Q: What does hybrid DFT (HSE06) give for Zn2AsN3 in Cmc21, orthorhombic?
A: The volume is 11.5 Å3/atom.

Q: What does DFT (r2SCAN) give for HfSb in P213?
A: The volume is 22.1 Å3/atom.

Task: estimate the HSE06+D3 result for CdI2-type SiS2 in P-3m1.
Answer: volume 17.2 Å3/atom
Experimentally, SiS2 (I-42d) has a volume of 21.34 Å³/atom (diffraction).

Task: estimate the DFT (r2SCAN) result for Tl3InSb2Te2Se4 in P3m1, trigonal.
Answer: volume 30.0 Å3/atom

Q: What does rev-vdW-DF2 give for Ca3W2O3N4 in Cmc21, orthorhombic?
A: The volume is 12.8 Å3/atom.

Task: estimate the r²SCAN+rVV10 result for PbGe4Si3 in I-42m, tetragonal.
Answer: volume 23.2 Å3/atom

Q: What does r²SCAN+rVV10 give for ordered Mg0.5Hg0.5Sb in P21/c, monoclinic?
A: The volume is 28.5 Å3/atom.

Task: estimate the DFT (r2SCAN) result for ScFeRh2 in P4/mmm.
Answer: volume 14.8 Å3/atom